DFT results

| Formula | Symmetry | Case | Method | Remark | Result | expt. |
|---|---|---|---|---|---|---|
| ordered Mg0.5Zn0.5O | Pmc21, No. 26 | - | PET-MAD-S 1.6 (machine-learned potential) | without LO-TO splitting | ω_max(Γ) 559 cm^-1 | - |
| ordered Mg0.75Zn0.25O | R-3m, No. 166 | - | revTPSS | - | theoretical bandgap energy 3.11 eV | - |
| GaSe | - | two-dimensional crystal, εyy = +3%, other strain components zero, y in-plane and ⊥ shortest lattice vector | DFT-PBE | without LO-TO splitting | ω_max(Γ) 288 cm^-1 | - |
| MnHfSi | P63/mmc, No. 194 | - | DFT-PBE | doubtful: it includes the strain energy of another functional's geometry | ΔEf -0.39 eV/atom | - |
| Sc2O3 | Ia-3, No. 206 | constrained to the Y2O3 lattice | DFT-r2SCAN | - | theoretical bandgap energy 4.13 eV | unstrained Sc2O3 (cubic, Ia-3): band gap = 6.0 eV |
| ordered Sc0.5Al0.25Ga0.25N | P-1, No. 2 | ordering with P-1 symmetry, 60% of pairs unlike | DFT-PBEsol | doubtful: it includes the strain energy of another functional's geometry | energy relative to the Cm ordering -0.804 meV atom⁻¹ | - |
| AsNbO4 | Cmmm, No. 65 | - | MACE-MPA-0 (machine-learned potential) | - | lowest q = 0 optical phonon frequency ν_opt (minus sign if imaginary) -223.6 cm^-1 | - |
| bronze-phase TiO2 | - | - | PET-OMat-S (machine-learned potential) | - | V/N 12.2 Å³/atom | TiO2 (P42/mnm): volume = 10.41 Å³/atom (diffraction) |
| CoRhAs | P-62m, No. 189 | P = 2 GPa | DFT-PBEsol | - | V/N 13.2 Å³/atom | CoRhAs (Pnma) at ambient pressure: volume = 12.99 Å³/atom (diffraction) |
| InF3 | Pm-3m | -2% biaxial strain in the (110) plane | DFT-PBE | - | V/N 18.0 Å³/atom | unstrained InF3 (R-3c): volume = 15.19 Å³/atom (diffraction) |
| Ruddlesden-Popper Ba2PbO4 | I4/mmm | +5.4% shear strain between [001] and [110] | DFT-PBE | - | theoretical bandgap energy 1.22 eV | unstrained Ba2PbO4 (tetragonal, I4/mmm): band gap = 1.7 eV (powder) |
| ordered SrHf0.5Zr0.5O3 | Pmm2, No. 25 | P = 6 GPa | PBE0@PBE | - | theoretical minimum vertical band gap 6.458 eV | - |
| TaPtS4 | P2/m | at 2 GPa | r²SCAN+D3(BJ) | - | cell parameter a 5.463 Å; b-axis lattice constant 3.489 Å; lattice parameter c 5.963 Å; density ρ 7.367 g/cm³; average nearest-neighbor distance ⟨dNN⟩ 2.415 Å; shortest center-to-vertex distance in the Ta coordination polyhedron 2.423 Å | - |
| Ag2MgHgAs2S6 | P1 | - | DFT-PBEsol | - | average electron effective mass 0.43 mₑ | - |
| ZrSnS2Se2 | P2/m, No. 10 | +3% isotropic strain within the (100) plane | optB88-vdW | doubtful: the average over energy may be far from the value at the Fermi level itself, and can even change the other way | density of states within about 0.2 eV of the Fermi energy 0.213 states/eV per atom | - |
| hcp Ag | P63/mmc | started as hcp | DFT-r2SCAN | - | density of states within about 0.2 eV of the Fermi energy 0.266 states/eV per atom; ⟨vF⟩ 14.43 10⁵ m/s | - |